Formula; Symmetry; Case; Method; Remark; Result; expt.
Hf3Ge2; P4/mbm; -; PBE; -; volume 19.1 Å³ per atom; -
NaMgAlSe3; C2/c; -; r2SCAN; -; volume 24.5 Å³ per atom; -
LiFe11O17; Cm; -; r2SCAN; -; net spin moment 0.52 Bohr magnetons per atom; -
AlBN2; P3m1, #156; biaxial ε∥ = -3%, (0001) plane; PET-MAD-S 1.6 (machine-learned potential); -; volume 7.7 Å³ per atom; -
chromium(II) selenide; F-43m, #216; -; PET-OMat-S (machine-learned potential); -; volume 24.5 Å³ per atom; CrSe (P63/mmc): volume = 17.69 Å³/atom (diffraction)
TiHf2NbO8; P2, #3; ε_[010] = +1.5%, uniaxial; MACE-MPA-0 (machine-learned potential); -; "elastic strain energy 1.080 meV atom⁻¹; axial stress under uniaxial loading (tensile positive) 1.774 GPa"; -
WGe2SiO8; P3, #143; -; PBE; -; calculated energy band gap 3.17 eV; -
Zr2TiPtSi4; Pm, #6; biaxial ε∥ = +2%, (100) plane; r2SCAN; -; volume 16.5 Å³ per atom; -
GaSbP2; P3m1, #156; -; LDA; -; density of states within about 0.2 eV of the Fermi energy 0.363 states/eV per atom; -
MnFeNi6; P4/mmm, #123; ε_[001] = +3.6%, uniaxial; PBE; -; calculated energy band gap 0.00 eV; -
magnesium telluride; P6_3mc, #186; -; PBE; -; electron band mass 0.17 m_e; -
NbAlN2; P3m1, #156; -; PBE; -; "density 5.064 g/cm3; ⟨dNN⟩ 1.954 angstrom; lattice parameter along the a axis 3.162 angstrom; lattice parameter c 5.602 angstrom; average Nb-site bond length (4 nearest neighbors) 2.089 angstrom"; -
AsTaO4; Cmmm, #65; -; MACE-MPA-0 (machine-learned potential); -; volume 12.5 Å³ per atom; -
SnBi2Se4; -; sheet; rev-vdW-DF2; doubtful; work function Φ 5.15 eV; -
ordered CrZr0.5Ti0.5N2; Pmm2, #25; ε_[010] = +1%, uniaxial; PBEsol; -; volume 9.6 Å³ per atom; -
BeGa2O4; P21/m; +3.6% biaxial strain in the (001) plane, other dimensions held; PET-OMat-S+D3(BJ) (machine-learned potential); -; lowest zone-center optical phonon frequency (negative if imaginary) 82.72 1/cm; -